Simulation summary

LDA run on Co₄NiRuCu₂ (space group P2/m, No. 10) finished: volume = 11 Å³/atom
PBE run on W₄MoCAs₄ (space group P3m1, No. 156) finished: volume = 15 Å³/atom
optB88-vdW run on HfSi₂N₄ (space group P2₁/m, No. 11) finished: volume = 12 Å³/atom
EAM (force field) run on CoFe (space group Cmmm, No. 65) finished: volume = 11 Å³/atom; vs experiment: CoFe (Pm-3m): volume = 11.66 Å³/atom (diffraction)